Computed values

1. La9Mn2I8 (P-3m1): PBE site magnetic moment (max.) 1.32 Bohr magnetons, volume magnetization μ0M 0.00 T, unsigned degree of spin polarisation at EF 0.0 %, ferromagnetic stabilization energy relative to the lowest competing magnetic order -14 meV per magnetic atom
2. Ti2CuZn (Fm-3m): r²SCAN site magnetic moment (max.) 0.59 Bohr magnetons, volume magnetization μ0M 0.31 T, unsigned degree of spin polarisation at EF 15 %, ferromagnetic stabilization energy relative to the lowest competing magnetic order 7 meV per magnetic atom
3. NaScIn2F6 (Fm-3m): PBE calculated band gap 3.51 eV
4. CoPa2O6 (P-3m1): r2SCAN+U cell volume per atom 12.4 Å3/atom
5. Mn5P3N8 (P1): r²SCAN total magnetic moment per atom 0.00 μ_B/atom
6. Hg3S2F2 (I213), gap: HSE06: the Bethe-Salpeter equation (on r2SCAN's bands, from HSE06's gap) excitation energy of the lowest bright exciton (using the HSE06 band gap) 3.20 eV
7. MoBrCl2 (Cmcm): r2SCAN linear response, mean field linear-response MFA antiferromagnetic transition temperature T_N 599 K
8. Cs2CeCl6 (P-3m1): r²SCAN cell volume per atom 33.3 Å3/atom [lab value: volume 32.48 Å³/atom (diffraction)]